DFT results

DFT (r2SCAN) predicts that RbGaBr3 in C2/m, monoclinic has an atomic volume of 37 Å3/atom. DFT-PBEsol gives ordered In0.75Al0.25As0.5Sb0.5 in P3m1, trigonal (-2% uniaxial strain along [0001]) an atomic volume of 30 Å3/atom. hybrid DFT (HSE06) predicts that TiNbAlC in P-3m1, trigonal has an atomic volume of 14 Å3/atom. WC gives CdPb2S3 in Immm, orthorhombic (-0.8% biaxial strain in the (001) plane) an atomic volume of 24 Å3/atom. DFT-PBEsol predicts that Mg2HgZn5Se8 in P3m1 (-1.5% uniaxial strain along [11-20]) has an atomic volume of 24 Å3/atom. SCAN+rVV10 gives WRu2Si in P4/mmm an atomic volume of 13 Å3/atom. GFN1-xTB (tight binding) predicts that ordered Ga0.75Al0.25P0.25As0.75 in Pmm2, orthorhombic has an atomic volume of 23 Å3/atom. DFT (LDA) predicts that Ga3BN2P2 in P-4m2, tetragonal has an atomic volume of 13 Å3/atom. HSE03 predicts that Ti3Sn in Cmcm has an atomic volume of 18 Å3/atom. DFT-PBEsol predicts that Sr2NbO4 in I4/mmm, tetragonal has an atomic volume of 14 Å3/atom. vdW-DF2 gives Mg3ZnO4 in Pmmm (+1.2% biaxial strain in the (001) plane) an atomic volume of 10 Å3/atom. DFT (r2SCAN) gives pyrite-type MgF2 (at 2 GPa) an atomic volume of 10 Å3/atom. Experimentally, MgF2 (P42/mnm) at ambient pressure has a volume of 10.87 Å³/atom (diffraction). rigid-ion Morse (force field) predicts that Mg5ZnO6 in P-6m2, hexagonal (at 8 GPa) has an atomic volume of 11 Å3/atom. r2SCAN+D4 predicts that CuAgB2S4 in I-4 (+1.2% biaxial strain in the (100) plane) has an atomic volume of 15 Å3/atom. DFT (LDA) predicts that ordered Sc0.25Al0.75N in P3m1, trigonal has an atomic volume of 11 Å3/atom. hybrid DFT (HSE06) gives AcOH in R-3m, rhombohedral an atomic volume of 18 Å3/atom. hybrid DFT (HSE06) predicts that ordered CdSe0.25Te0.75 in P4/mmm, tetragonal has an atomic volume of 27 Å3/atom. CHGNet 0.3.0 (machine-learned potential) gives CaZrGeO5 in C2/c, monoclinic (-0.8% biaxial strain in the (001) plane) an atomic volume of 14 Å3/atom. rigid-ion Morse (force field) predicts that MgO in P42/mnm (-1.5% uniaxial strain along [110]) has an atomic volume of 13 Å3/atom. Measurements on unstrained MgO (Fm-3m) find a volume of 9.34 Å³/atom (300 K, diffraction). hybrid DFT (HSE06) predicts that Cs2RbTlCl4 in I4/mmm, tetragonal (+2% uniaxial strain along [001]) has an atomic volume of 40 Å3/atom. DFT (r2SCAN) gives ordered Mg0.25Hg0.75Se in I-42m, tetragonal an atomic volume of 29 Å3/atom. DFT (r2SCAN) predicts that ordered PtAl0.25Ga0.75Ge in P-43m, cubic (-2% uniaxial strain along [001]) has an atomic volume of 18 Å3/atom. DFT (r2SCAN) predicts that CsScS2 in R-3m, rhombohedral has an atomic volume of 26 Å3/atom. r2SCAN+SOC predicts that HfZr2NbN4 in P3m1, trigonal has an atomic volume of 12 Å3/atom. DFT-PBEsol predicts that In3Al2NAs4 in R3m, rhombohedral has an atomic volume of 23 Å3/atom. MACE-MPA-0 (machine-learned potential) predicts that Hf3InN4 in Pm-3m, cubic has an atomic volume of 12 Å3/atom. MACE-MPA-0 (machine-learned potential) predicts that ordered AgIn0.5Ga0.5Te0.5Se1.5 in P1, triclinic has an atomic volume of 29 Å3/atom. SevenNet-0 (machine-learned potential) predicts that LaCuAs in P-6m2, hexagonal has an atomic volume of 22 Å3/atom. DFT (r2SCAN) gives PbSnSTe in P2_1/m, monoclinic an atomic volume of 30 Å3/atom. hybrid DFT (HSE06) gives NbFe4Au in F-43m, cubic an atomic volume of 14 Å3/atom. MACE-MPA-0+D3(BJ) (machine-learned potential) predicts that LuHfTaO6 in P4_2nm, tetragonal has an atomic volume of 13 Å3/atom. hybrid DFT (HSE06) gives HgTaPd in P4/nmm an atomic volume of 18 Å3/atom.